Simulation summary

formula	symmetry	method	remark	result	lab value
strontium palladium fluoride SrPdF₅	C2/c	r2SCAN	-	average partial charge on strontium by Bader partitioning 1.76 e; average partial charge on palladium by Bader partitioning 1.63 e; average partial charge on fluorine by Bader partitioning -0.68 e	-
Ce4FeBi2	I4/mmm	r2SCAN+rVV10	-	Fe-site V_zz -15.4 ×10²¹ V/m²; Fe quadrupolar asymmetry parameter η_Q 0.00; Bi-site V_zz 3.24 ×10²¹ V/m²; Bi quadrupolar asymmetry parameter η_Q 0.00; Bi quadrupolar coupling magnitude 33.1 MHz; highest-frequency Bi NQR line 5.52 MHz	-
C₆H₁₃Cl₂Fe₂NO₁₁	Cc	r2SCAN+U+rVV10	-	compression modulus 20 GPa	-
scandium manganese aluminum silicide Sc₃MnAl₃Si₂	P6̄2m	r2SCAN	-	atomic volume 17 Å3/atom	-
MgIr₃ intermetallic	Imm2	r2SCAN	-	optical absorption per unit volume of a small spherical particle in water between 400 and 700 nm 9.8 μm²/μm³; optical absorption per unit volume of a small spherical particle in water between 700 and 1350 nm 3.1 μm²/μm³	-
MnCdO₂Cl	P2₁/m	r2SCAN+U	-	conduction-band effective mass 1.20 m₀	-
YMg₄Rh₂ intermetallic	P4₂/mnm	r2SCAN	-	average partial charge on yttrium by Bader partitioning 1.68 e; average partial charge on magnesium by Bader partitioning 1.41 e; average partial charge on rhodium by Bader partitioning -3.66 e	-
yttrium palladium gallium silicide Y₂Pd₄GaSi₃	P4̄m2	r2SCAN	-	number of 4d electrons per yttrium atom in filled states 2.0; Y 4d-band center vs. E_F (occupied states) -2.52 eV; number of 4d electrons per palladium atom in filled states 9.2; Pd 4d-band center vs. E_F (occupied states) -4.09 eV; number of 4s electrons per gallium atom in filled states 1.1; Ga 4s-band center vs. E_F (occupied states) -7.07 eV	-
alpha-dibismuth trimolybdenum dodecaoxide	-	r2SCAN shifted to the HSE06 gap	-	photon energy hν at the 1 per micron onset of direct absorption 3.71 eV; calculated optical absorption onset relative to E_g 0.03 eV; photon energy hν at the 10 per micron onset of direct absorption 4.00 eV; absorption coefficient at 589 nm from direct transitions 0.00 per μm; limiting efficiency of a 0.5-micrometre-thick solar cell based on the direct absorption spectrum 0.5 %	-
SrMg₂Pt intermetallic	Cmcm	r2SCAN	-	free-carrier plasma energy without interband screening 4.28 eV; smallest eigenvalue of the unscreened plasma frequency tensor 3.48 eV; lowest plasmon energy 7.48 eV; −ε_1/ε_2 at 633 nm 0.96; solar absorptance of an opaque sample 34 %; VLT (10 nm film) 41 %	-
C₁₀H₁₇IO₅	P2₁	r2SCAN+rVV10	-	atomic volume 9 Å3/atom	-
C₄H₃₂N₂O₂₀P₄Zn	P1̄	r2SCAN+rVV10	-	average partial charge on nitrogen by Bader partitioning -1.17 e; average partial charge on hydrogen by Bader partitioning 0.51 e; average partial charge on zinc by Bader partitioning 1.44 e; average partial charge on carbon by Bader partitioning -0.45 e; average partial charge on phosphorus by Bader partitioning 3.65 e; average partial charge on oxygen by Bader partitioning -1.41 e	-
VW₄Mo intermetallic	C2/m	r2SCAN	-	real relative permittivity (n² − k²) at 633 nm -1.5; ε_2 at 633 nm 25	-
silver bismuth fluoride Ag₅Bi₂F₁₂	C2/m	r2SCAN	-	Curie temperature T_C 9.4 K; mean-field estimate of the ordering temperature 21 K; Curie–Weiss temperature 21 K; spin-wave bandwidth 18 meV	-
ordered CaPd₂Sn₀.₅Ge₁.₅	P4̄m2	r2SCAN	-	number of 4d electrons per palladium atom in filled states 9.3; Pd 4d-band center vs. E_F (occupied states) -3.60 eV; number of 5s electrons per tin atom in filled states 1.4; Sn 5s-band center vs. E_F (occupied states) -7.66 eV; number of 5p electrons per tin atom in filled states 2.8; Sn 5p-band center vs. E_F (occupied states) -3.32 eV	-
holmium nitride	Fm3̄m	r2SCAN	4f levels left out	calculated band gap 0.4 eV	HoN (Fm-3m): smallest direct gap 1.48 eV (film, optical spectroscopy)
magnesium nickel silicide MgNiSi	Pnma	r2SCAN	-	rigidity modulus 61.0 GPa; Young's modulus 156 GPa; Poisson's ratio 0.28; volumetric mass density 4.37 g cm⁻³; incompressibility K 117 GPa; Ranganathan–Ostoja-Starzewski anisotropy index 0.27	-
Au₄In₂AlSn₃ intermetallic	P3m1	r2SCAN	-	Im ε_inter at ħω = 3 eV 10; Im ε_inter at ħω = 5 eV 4.2	-
strontium magnesium platinum oxide Sr₂MgPtO₆	Fm3̄m	r2SCAN	-	O quadrupolar asymmetry parameter η_Q 0.01; O quadrupolar coupling magnitude 6.11 MHz; highest-frequency O NQR line 1.83 MHz	-
CdPoAt	C2/m	r2SCAN+rVV10	-	average partial charge on cadmium by Bader partitioning 0.56 e; average partial charge on polonium by Bader partitioning -0.17 e; average partial charge on astatine by Bader partitioning -0.39 e	-
LiAsTe₂	Cc	r2SCAN+rVV10	-	As quadrupolar coupling magnitude 88.2 MHz; highest-frequency As NQR line 45.0 MHz	-
Mn₃O₄F₂	P1	r2SCAN+U	-	magnetisation μ_0M 0.87 T	-
Y₁₂Cu₆Sn intermetallic	Im3̄	r2SCAN	-	density of states at the Fermi level 0.75 per eV per atom	-
Sn₆SbTe₃Se₂	C2/m	r2SCAN+rVV10	-	Sb 5p-band center vs. E_F (occupied states) -2.93 eV; number of 5s electrons per tellurium atom in filled states 1.8; Te 5s-band center vs. E_F (occupied states) -11.48 eV; number of 5p electrons per tellurium atom in filled states 4.3; Te 5p-band center vs. E_F (occupied states) -3.02 eV; number of 4p electrons per selenium atom in filled states 4.5	-